Calculated properties

Compound & Symmetry & Case & Theory & Result & experiment \\
\hline
VAu3 & Pm-3m & moments aligned ↑↑↓↓ & hybrid DFT (HSE06) & electronic DOS in a window of about ±0.4 eV centered on the Fermi energy 0.380 states/eV per atom; largest on-site spin moment 2.603 Bohr magnetons; energy with respect to the calculation started from parallel spins 74.83 meV per V atom & - \\
Hf3CdHg2Ga6 & C2/m & under 12 GPa pressure & BLYP & electronic DOS in a window of about ±0.4 eV centered on the Fermi energy 0.289 states/eV per atom & - \\
ScCo2Sn & P4/mmm & ordered, space group P4/mmm, 67% unlike pairs & DFT (r2SCAN) & electronic DOS in a window of about ±0.4 eV centered on the Fermi energy 0.328 states/eV per atom; spin polarization near the Fermi level 24.84 %; largest on-site spin moment 0.929 Bohr magnetons & ScCo2Sn (Fm-3m): ordered moment = 0.55 μB (for Co, magnetization at 5 K) \\
Mo3VS2Se6 & Pm & +2.4% isotropic strain within the (001) plane & r2SCAN+D3(BJ) & electronic DOS in a window of about ±0.4 eV centered on the Fermi energy 0.301 states/eV per atom; strain energy per atom 14.82 meV atom⁻¹; mean biaxial stress (tension positive) 5.025 GPa & - \\
NbW3Se5Te3 & P3m1 & - & MGGAC & electronic DOS in a window of about ±0.4 eV centered on the Fermi energy 0.226 states/eV per atom & - \\
Mo4Co2NiRu & Pmm2 & - & r2SCAN+rVV10 & electronic DOS in a window of about ±0.4 eV centered on the Fermi energy 0.969 states/eV per atom & - \\
La6GeTe3S2 & C2/m & - & r2SCAN+SOC & electronic DOS in a window of about ±0.4 eV centered on the Fermi energy 0.459 states/eV per atom & - \\
Pd3Ni3Ag2AuSn6 & R3 & +1% isotropic strain within the (10-10) plane & optPBE-vdW & electronic DOS in a window of about ±0.4 eV centered on the Fermi energy 0.372 states/eV per atom & - \\
TaNb5C6 & Amm2 & - & DFT (r2SCAN) & electronic DOS in a window of about ±0.4 eV centered on the Fermi energy 0.718 states/eV per atom & - \\
PbSeS & P4/mbm & - & DFT (LDA) & electronic DOS in a window of about ±0.4 eV centered on the Fermi energy 0.099 states/eV per atom & - \\
RbK2P & P4/mmm & ordered, space group P4/mmm, 67% unlike pairs & hybrid DFT (HSE06) & electronic DOS in a window of about ±0.4 eV centered on the Fermi energy 0.330 states/eV per atom & - \\
Sn2Pb11Si & R3m & - & SOGGA & electronic DOS in a window of about ±0.4 eV centered on the Fermi energy 0.288 states/eV per atom & - \\
La8P4Se2S & C2/m & uniaxial strain ∥ [010]: -0.8% & hybrid DFT (HSE06) & electronic DOS in a window of about ±0.4 eV centered on the Fermi energy 0.421 states/eV per atom; strain energy per atom 0.897 meV atom⁻¹; tension-positive uniaxial stress -1.267 GPa & - \\
PdV7Ge4 & P-3m1 & - & DFT (r2SCAN) & electronic DOS in a window of about ±0.4 eV centered on the Fermi energy 0.902 states/eV per atom & - \\
Sn3VSe3Te5 & P3m1 & - & r2SCAN+rVV10 & electronic DOS in a window of about ±0.4 eV centered on the Fermi energy 0.532 states/eV per atom; spin polarization near the Fermi level 19.42 %; largest on-site spin moment 2.002 Bohr magnetons & - \\
FeNb2S6 & Cm & ordered, space group Cm, 56% unlike pairs & r2SCAN+D3(BJ) & electronic DOS in a window of about ±0.4 eV centered on the Fermi energy 0.208 states/eV per atom; spin polarization near the Fermi level -19.97 %; largest on-site spin moment 1.233 Bohr magnetons; E − E(Cm order, 67% unlike pairs) 26.18 meV atom⁻¹ & - \\